{"formula": "monoclinic MgCd2SbClI2", "sg": "No. 6", "xc": "MACE-MPA-0 (machine-learned potential)", "ΔEf [eV atom⁻¹]": -0.76}
{"formula": "triclinic YZr4O9", "sg": "No. 1", "case": "P = 2.5 GPa", "xc": "MS-PBEl", "calculated band gap [eV]": 0.00}
{"formula": "trigonal KFeO6Cl", "sg": "No. 149", "xc": "r2SCAN+rVV10", "maximum local spin moment [Bohr magnetons]": 1.676}
{"formula": "orthorhombic Ta2NbMoS8", "sg": "No. 25", "xc": "HSE06+D3(BJ)", "ΔEf [eV atom⁻¹]": -1.21}
{"formula": "rhombohedral Cs2AuCl", "sg": "No. 166", "xc": "DFT-HSE06", "calculated lowest direct bandgap [eV]": 3.747}
{"formula": "orthorhombic RuTi3CN", "sg": "No. 38", "xc": "DFT-PBEsol", "ΔEf [eV atom⁻¹]": -0.82}
{"formula": "tetragonal BaInN", "sg": "No. 129", "xc": "DFT-HSE06", "frequency of the lowest Γ-point optical mode (negative values denote imaginary frequencies) [1/cm]": 58.26}
{"formula": "tetragonal V4NbB4", "sg": "No. 87", "xc": "PET-OMat-S (machine-learned potential)", "ΔEf [eV atom⁻¹]": -0.36}
{"formula": "orthorhombic NaH2N", "sg": "No. 59", "xc": "DFT-PBEsol", "remark": "without LO-TO splitting", "ω_max(Γ) [1/cm]": 3350, "experiment": "NaH2N (Fddd): highest zone-centre phonon 3258 cm⁻¹ (powder, 295 K, Raman spectroscopy)"}
{"formula": "LiCdAlS3", "sg": "Cm", "xc": "DFT-HSE06", "remark": "without LO-TO splitting", "ω_max(Γ) [1/cm]": 479}
{"formula": "Ba4SiGeS4Se4", "sg": "Pm", "case": "+1.5% uniaxial strain along [010], other dimensions held", "xc": "DFT-r2SCAN", "average nearest-neighbor distance [angstrom]": 2.511, "shortest Ba–X distance (X in the first shell) [angstrom]": 3.206, "longest Ba–X distance (X = first-shell neighbor) [angstrom]": 4.170}
{"formula": "trigonal W4S3Se5", "sg": "No. 156", "xc": "HSE06+D3(BJ)", "calculated band gap [eV]": 0.82}
{"formula": "cubic Y2RhPd", "sg": "No. 225", "xc": "LDA+SOC", "remark": "doubtful: it includes the strain energy of another functional's geometry", "ΔEf [eV atom⁻¹]": -0.82}
{"formula": "cubic Co4N", "sg": "No. 221", "case": "(111) biaxial strain, ε = +1.5%", "xc": "SevenNet-0 (machine-learned potential)", "V/N [Å3/atom]": 10.4}
{"formula": "tetragonal RbKCa2Sb2", "sg": "No. 99", "xc": "TASK", "remark": "doubtful", "mh* (harmonic average over directions) [m₀]": 2.780}
{"formula": "rock-salt ZrC", "sg": "No. 225", "xc": "MS2", "near-Fermi-level density of states (DOS, window half-width ≈ 0.4 eV) [states/eV per atom]": 0.146}